DFT results

Compound; Symmetry; Theory; Enthalpy of formation [eV per atom]; measured
Sc4AuC3; P63/mmc; r2SCAN; -0.6; -
CaUTaO6; P-31c; r²SCAN+U; -3.4; -
tetragonal Ba2Al7Si (barium aluminum silicide); P-4m2; r2SCAN; -0.3; -
D03-ordered Fe3Al; -; r2SCAN; -0.1; formation enthalpy -78 kJ/mol, or -0.202 eV/atom (assessed experimental data)
BaInGe2S6; C2/c; r²SCAN+rVV10; -0.9; -
tetragonal YZr2Pt9 intermetallic; P4/mmm; r2SCAN; -1.1; -
monoclinic NaCePu2Se4 (sodium cerium plutonium selenide); P2/m; r²SCAN+rVV10; -1.9; -
triclinic C13H9NO4; P-1; r²SCAN+rVV10; -0.1; -
tetragonal Fe1 Ge1 Na2 S4; I-4; r2SCAN; -0.9; -
Ir2GeSi; Pmn21; r2SCAN; -0.5; -
orthorhombic RbTlCu2Br4 (rubidium thallium copper bromide); I222; r²SCAN+rVV10; -0.9; -
monoclinic AgUVO6 (silver uranium vanadium oxide); P21/c; r2SCAN; -2.5; -
rhombohedral B2 O6 Sr1 Y1; R-3; r2SCAN; -2.9; -
orthorhombic Rb2KAgO2 (rubidium potassium silver oxide); Pnnm; r²SCAN+rVV10; -1.0; -
triclinic Cu5Ga4 intermetallic; P-1; r2SCAN; 0.0; -
tetragonal Mg14ZnIn intermetallic; P4/mmm; r2SCAN; 0.0; -
orthorhombic CaLaCuSe3 (calcium lanthanum copper selenide); Pnma; r²SCAN+rVV10; -1.8; -
cubic BaCaZnIn intermetallic; F-43m; r2SCAN; -0.3; -
CsPrCdTe3; Cmcm; r²SCAN+rVV10; -1.3; -
tetragonal MgHfZrZn intermetallic; P4mm; r2SCAN; -0.1; -
orthorhombic Pd6Au5Ge (palladium gold germanide); Immm; r2SCAN; -0.2; -
Mg2B2O5; P-1; r2SCAN; -2.9; -
trigonal CsNaUCl6 (cesium sodium uranium chloride); P-31c; r²SCAN+U; -2.2; -
hexagonal Y5Te3 (yttrium telluride); P63/mcm; r²SCAN+rVV10; -1.1; -